Superconducting temperature: calculated and measured

sudburyite (PdSb) (P63/mmc). Calculations give 0.96 K with DFT-r2SCAN, 1.2 K with anisotropic Eliashberg theory in r2SCAN and 1 K with PBEsol with spin–orbit coupling, by McMillan's formula. Experiment gives 1.5 K (B8_1).

cubic Laves phase LaAl2. Calculations give 2.8 K with anisotropic Eliashberg theory in PBEsol, 3.1 K with DFT-r2SCAN and 2.8 K with isotropic Eliashberg theory in PBEsol. In the lab it is 3.23 K, 3.2 K, 3.24 K and 3.237 K.

EuGe2-type BaSi2. Calculations give 0.11 K with DFT-r2SCAN, 0.3 K with anisotropic Eliashberg theory in PBEsol and 0.3 K with isotropic Eliashberg theory in PBEsol. Experiment gives 6.8 K (EuGe2 type).

φ-AgIn2 (I4/mcm). Calculations give 3 K with r2SCAN, by McMillan's formula, 2.8 K with DFT-r2SCAN and 1.5 K with anisotropic Eliashberg theory in PBEsol. In the lab it is 2.4 K (C16, approximate value).

selenospinel CuRh2Se4. Calculations give 5.5 K with DFT-r2SCAN, 6.3 K with r2SCAN, by Allen and Dynes formula and 6 K with r2SCAN, by McMillan's formula. Experiment gives 3.5 K (spinel), 3.45 K (by electrical resistivity, on a polycrystal) and 3.48 K (spinel).

C40 NbSi2 (P6422). Calculations give 0.25 K with r2SCAN, by Allen and Dynes formula, 0.25 K with r2SCAN, by McMillan's formula and 0.22 K with DFT-r2SCAN. Experiment gives 0.13 K.

Sc5Co4Si10 (P4/mbm). Calculations give 2.3 K with DFT-PBEsol, 2.7 K with PBEsol, by Allen and Dynes formula and 2.6 K with PBEsol, by McMillan's formula. Experiment gives 5 K (tP38 (Co4Sc5Si10 type)).

Mg2In (P-62m). Calculations give 0.27 K with r2SCAN, by Allen and Dynes formula, 0.3 K with isotropic Eliashberg theory in PBEsol and 0.21 K with DFT-r2SCAN. Experiment gives 3.2 K.